ordered Sn0.125Si0.375Ge0.5 (Cm) by r²SCAN => lattice constant a 13.33 Å, lattice constant b 4.016 Å, lattice constant c 6.970 Å, β of the conventional cell 99.93 °
VSnSSe3 (Cm) by PBE+D3(BJ) => lattice constant a 12.97 Å, lattice constant b 3.518 Å, lattice constant c 6.563 Å, density 5.574 g/cm³, mean distance to the nearest neighbour 2.460 Å, β of the conventional cell 119.2 °
zirconium copper silicide (ZrCuSi2) (P4/nmm) by GGA-PBEsol => lattice constant a 3.674 Å, lattice constant c 8.968 Å, density 5.786 g/cm³, mean distance to the nearest neighbour 2.529 Å, shortest distance between two atoms 2.394 Å
rhombohedral Al4C3 (R-3m) by GGA-PBEsol => lattice constant a 3.343 Å, lattice constant c 25.02 Å; vs measured: a = 3.33, c = 24.94 Å (D71)
cadmium zinc telluride (Cd2ZnTe3) (Cm), silver atom occupying a zinc lattice site, 1 of 5 replaced by GGA-PBEsol => lattice constant a 7.765 Å, lattice constant b 13.45 Å, lattice constant c 4.494 Å, mean distance from the doped site to its 4 nearest neighbours 2.725 Å, change in volume per atom 0.324 %
GeSi11 (P-4m2) by GGA-PBE => lattice constant a 3.883 Å, lattice constant c 16.45 Å
TaMoSe4 (P-6m2), As substituting for Se (next to 3 Mo), 1 in 16 by PBE+D3(BJ) => lattice constant a 3.357 Å, lattice constant c 12.48 Å, mean distance from the doped site to its 3 nearest neighbours 2.545 Å, change in volume per atom -1.015 %
Fe5Co (Cmmm), Ni substituting for Co, 11.1% Ni by GGA-PBE => lattice constant a 2.834 Å, lattice constant b 4.016 Å, lattice constant c 12.07 Å, mean distance from the doped site to its 8 nearest neighbours 2.472 Å, change in volume per atom 0.018 %
NiAs-type NiBi (P63/mmc) by GGA-PBEsol => lattice constant a 4.103 Å, lattice constant c 5.162 Å, density 11.81 g/cm³, mean distance to the nearest neighbour 2.639 Å, shortest distance between two atoms 2.581 Å; vs measured: a = 4.07, c = 5.35 Å (NiAs type)
VPBr (P63mc) by PBE+D3(BJ) => lattice constant a 3.275 Å, lattice constant c 11.72 Å, density 4.935 g/cm³, mean distance to the nearest neighbour 2.418 Å, mean spacing of the layers 5.863 Å
ordered WSe1.5Te0.5 (P3m1), phosphorus atom occupying a tellurium lattice site, with 11.1% phosphorus by PBE+D3(BJ) => lattice constant a 3.326 Å, lattice constant c 12.96 Å, mean distance from the doped site to its 3 nearest neighbours 2.440 Å, change in volume per atom -0.862 %
Ta2Nb2SiN2 (F222) by GGA-PBEsol => lattice constant a 6.528 Å, lattice constant b 6.530 Å, lattice constant c 9.010 Å, density 10.44 g/cm³, mean distance to the nearest neighbour 2.143 Å, mean distance from Si to its 6 nearest neighbours 2.350 Å
MnFe3 intermetallic (P-6m2) by GGA-PBEsol => lattice constant a 2.447 Å, lattice constant c 7.754 Å, density 9.190 g/cm³, mean distance to the nearest neighbour 2.397 Å, shortest distance between two atoms 2.396 Å
AlBN2 (R3m), silicon atom occupying a nitrogen lattice site (site 4 of 4), 1 of 16 replaced by GGA-PBE => lattice constant a 2.908 Å, lattice constant c 28.77 Å, mean distance from the doped site to its 4 nearest neighbours 2.044 Å, change in volume per atom 5.813 %
PtPdSi (I-4m2), Cu substituting for Pd, 1 in 8 by GGA-PBEsol => lattice constant a 4.004 Å, lattice constant c 5.646 Å, mean distance from the doped site to its 4 nearest neighbours 2.438 Å, change in volume per atom -0.478 %
Mg3P2 (Pn-3m), Se substituting for P, 6.25% Se by r²SCAN => lattice constant a 5.994 Å, mean distance from the doped site to its 6 nearest neighbours 2.776 Å, change in volume per atom 0.615 %
MgZn2-type HfAl2, tantalum atom occupying a hafnium lattice site, 1 of 12 replaced by r²SCAN => lattice constant a 5.215 Å, lattice constant c 8.632 Å, mean distance from the doped site to its 16 nearest neighbours 3.085 Å, change in volume per atom -0.831 %
rubidium thallium bismuth oxide (RbTlBi2O4) (C2) by GGA-PBE => lattice constant a 7.916 Å, lattice constant c 5.992 Å, density 6.942 g/cm³, mean distance to the nearest neighbour 2.291 Å, mean distance from Rb to its 4 nearest neighbours 2.888 Å
hafnium zirconium sulfide (Hf2ZrS6) (C2/m) by PBE+D3(BJ) => lattice constant a 18.78 Å, lattice constant b 3.616 Å, lattice constant c 5.741 Å, density 5.457 g/cm³, mean distance to the nearest neighbour 2.542 Å, β of the conventional cell 90.02 °
W3Mo2 (Fmmm) by r²SCAN => lattice constant a 3.160 Å, lattice constant b 4.485 Å, lattice constant c 22.31 Å, density 15.62 g/cm³, mean distance to the nearest neighbour 2.731 Å, shortest distance between two atoms 2.727 Å
CuAu-I ordered In0.5Ga0.5As (P-4m2), cadmium atom occupying a gallium lattice site, 1 of 8 replaced by GGA-PBE => lattice constant a 4.233 Å, lattice constant c 6.006 Å, mean distance from the doped site to its 4 nearest neighbours 2.647 Å, change in volume per atom 1.023 %
Zn8S7Te (P3m1) by GGA-PBEsol => lattice constant a 3.850 Å, lattice constant c 25.22 Å
AgLi3 (Fm-3m) by GGA-PBE => lattice constant a 6.446 Å, density 3.191 g/cm³, mean distance to the nearest neighbour 2.791 Å, mean distance from Ag to its 8 nearest neighbours 2.791 Å; vs measured: a = 6.515 Å (X-ray powder diffraction)
titanium molybdenum sulfide (TiMoS4) (P-6m2), arsenic atom occupying a sulfur lattice site (next to 3 Mo), 1 of 16 replaced by PBE+D3(BJ) => lattice constant a 3.238 Å, lattice constant c 11.64 Å, mean distance from the doped site to its 3 nearest neighbours 2.555 Å, change in volume per atom -0.569 %